DFT results

At the DFT (PBEsol) level, the lead tin sulfide PbSn4S5 in R-3m, #166 (uniaxial strain ε = +1.2% along [0001]) shows a volume per atom of 24.1 A^3/atom.
At the r2SCAN meta-GGA level, Ta2Ni5Pd5 in Pmmm (-3% uniaxial strain along [010]) shows a volume per atom of 13.4 A^3/atom.
At the DFT (PBEsol) level, intermetallic Ni2CuIn5 in Imm2, #44 (at 16 GPa) shows a volume per atom of 16.4 A^3/atom.
At the MACE-MPA-0+D3(BJ) (machine-learned potential) level, Au2CdSiSe4 in Pmn2_1, #31 shows a volume per atom of 24.5 A^3/atom.
According to r2SCAN+rVV10, C6H10F6N2Si in P2/c, #13 (at 8 GPa) has a volume per atom of 7.4 A^3/atom. In the lab, C6H10F6N2Si (P2/c) at ambient pressure shows a volume of 9.40 Å³/atom (100 K, diffraction).
According to PET-MAD-S 1.6+D3(BJ) (machine-learned potential), the uranium bismuth oxide UBi2O6 in P-3m1, #164 ((0001) in-plane biaxial strain of +1.5%) has a volume per atom of 14.0 A^3/atom.
According to r2SCAN meta-GGA, intermetallic YCo3 in R-3m, #166 has a volume per atom of 14.6 A^3/atom. In the lab, it shows a volume of 14.79 Å³/atom (diffraction).
According to r2SCAN+D3(BJ), the zirconium tin platinum selenide ZrSn2PtSe8 in P2/m, #10 (at 3 GPa) has a volume per atom of 23.5 A^3/atom.
At the DFT (PBEsol) level, the lithium hafnium zirconium nitride Li2HfZr3N6 in Cm, #8 (at 6 GPa) shows a volume per atom of 11.1 A^3/atom.
According to r2SCAN meta-GGA, K4Li2AlGaP4 in I222 (+0.75% biaxial strain in the (001) plane) has a volume per atom of 23.2 A^3/atom.
At the DFT (PBEsol) level, the barium palladium antimonide BaPd2Sb2 in I4/mmm, #139 shows a volume per atom of 24.1 A^3/atom.
According to N12, the strontium oxide SrO in P6_3/mmc, #194 has a volume per atom of 19.9 A^3/atom. In experiments on SrO (Fm-3m), the volume is 17.19 Å³/atom (298 K, diffraction).